Q: What does revPBE+D3 give for Tl3PS4 [Pnma] (remark: D3 may have made this false)?
A: The unit-cell edge length a is 9.316 Å, the cell length b is 11.687 Å and the c is 9.630 Å.
In experiments on Tl3PS4 (Pnma), a = 8.733, b = 10.849, c = 8.959 Å (diffraction, on the paper's own axes).

Task: estimate the LC-ωPBE result for NaIn(TeO$_3$)$_2$ [Pbca] (on the r2SCAN structure).
Answer: calculated lowest direct bandgap 9.53 eV